Calculated properties

CNVZr (R3m) by rSCAN -> average volume per atom 11 Å^3/atom
SnPb3O6 (R3) by DFT (PBEsol) -> hole conductivity effective mass (directional harmonic mean) 1.147 m_e, G_VRH 15.09 GPa, VRH Young's modulus 38.47 GPa, maximum phonon frequency at Γ (simulation cell) 527.2 cm⁻¹, VRH Poisson's ratio 0.275, speed of sound (longitudinal, polycrystalline) 2.506 km/s
AgAu2Mo (P4/mmm) by HISS+SOC -> calculated bandgap 0.0 eV
Cd2SSe (I-42d) by SCAN -> calculated bandgap 1.1 eV
FeInRh2 (R-3m) by SevenNet-0 (machine-learned potential) (remark: not the ground state) -> average volume per atom 15 Å^3/atom
AlIn3N3Sb (Cm) by r²SCAN-L -> calculated bandgap 0.0 eV
TaGe2 (I4/mcm) by TPSS -> E_f 0.0 eV per atom
Ta (Im-3m), uniaxial strain ε = +1% along [001] by BEEF-vdW -> average volume per atom 18 Å^3/atom [expt.: unstrained Ta (Im-3m): volume 18.01 Å³/atom (diffraction)]
orthorhombic LaScO3 (Pnma) by r2SCAN meta-GGA -> average volume per atom 13 Å^3/atom [expt.: volume 13.31 Å³/atom (diffraction)]
O4SiZn2 (I-42m), pressurized to 12 GPa by r2SCAN meta-GGA (remark: doubtful: two programs disagree under PBEsol) -> phonon thermal conductivity along the c-axis at 300 K 14.24 W m⁻¹ K⁻¹
Ge4LuZr (Pm) by HSE06 hybrid DFT -> E_f -0.6 eV per atom
Pb2S3SeSn2 (Pmmm) by DFT-LDA (remark: doubtful: the cell and its end members may not have kept one structure) -> alloy formation enthalpy from the Pmmm parent compounds Pb4S3Se and Sn4S3Se 10.67 meV atom⁻¹